First-principles data

lead platinum oxide PbPtO₃ (space group Cmcm) by r²SCAN (remark: doubtful: two programs disagree under PBEsol) -> K_0 124 GPa
AgCu₂PTe₄ (space group I4̄2m) by r²SCAN -> K_0 55 GPa
Pd-Cu-Al compound Pd₆CuAl₂ (space group Fmmm) by r²SCAN -> K_0 173 GPa
strontium lanthanum tin oxide SrLa₂SnO₆ (space group R3̄) by SG4 -> K_0 93 GPa
gallium selenide GaSe (space group Fm3̄m) by HSE -> K_0 66 GPa [observed: GaSe (P-6m2): bulk modulus = 34 GPa (give or take 2, by compression)]
Mn-Tl-Al compound Mn₅Tl₂Al (space group I4/mmm) by MACE-MPA-0 (machine-learned potential) (remark: not the ground state; doubtful: it relaxed to a cell whose proportions differ from the given one's by over 8%) -> K_0 82 GPa
Cs₂Rb₂Mg₄Sb₃As (space group I4mm), at the lattice parameters of Cs₂K₂Mg₄Sb₃As by PET-OMAD-S (machine-learned potential) -> K_0 23 GPa
Nb₃Mo₂WC₂N₄ (space group Cm) by MACE-MPA-0 (machine-learned potential) -> K_0 369 GPa
thallium uranium fluoride TlUF₆ (space group R3̄) by HISS (remark: doubtful) -> K_0 9 GPa
MnAl₂GeO₆ (space group R3), at the lattice parameters of MnAl₂SnO₆ by r²SCAN -> K_0 167 GPa
rhodium nickel silicide Rh₄NiSi₂ (space group R3̄m) by GGA-PBEsol -> K_0 240 GPa
In₃Bi₃Te₅Se (space group Cm) by r²SCAN -> K_0 21 GPa
HgZn₃STe₃ (space group R3m) by Stillinger-Weber (force field) -> K_0 63 GPa
Mn-Fe-Pt compound Mn₂Fe₃Pt₃ (space group R3̄m) by PET-OMat-S (machine-learned potential) (remark: not the ground state) -> K_0 152 GPa
MgCoCu2B (space group P4/mmm) by GGA-PBEsol -> K_0 146 GPa
Mg-Fe-Cu compound Mg₂FeCu₃ (space group R3̄m) by PET-OMat-S (machine-learned potential) (remark: not the ground state) -> K_0 89 GPa
tantalum palladium antimonide TaPd₆Sb (space group P4/mmm) by HSE -> K_0 182 GPa
Co-Au-Al compound CoAu₃Al₄ (space group P3̄m1) by PET-OMat-S (machine-learned potential) -> K_0 106 GPa
Hf-Ag compound HfAg (space group P4/nmm) by GGA-PBEsol -> K_0 133 GPa
niobium tin carbide Nb₄SnC₃ (space group P6₃/mmc) by PET-OMAD-S (machine-learned potential) -> K_0 197 GPa
LiZrCu4 (space group F-43m) by PET-OMAD-S (machine-learned potential) -> K_0 115 GPa
Co-Cu compound Co₄Cu (space group R3̄m) by MACE-MPA-0 (machine-learned potential) -> K_0 187 GPa
O1-NiO₂ (space group P3̄m1) by rVV10 -> K_0 79 GPa
Zr-Ti-Hg compound Zr₂Ti₂Hg (space group Cmmm) by r²SCAN -> K_0 103 GPa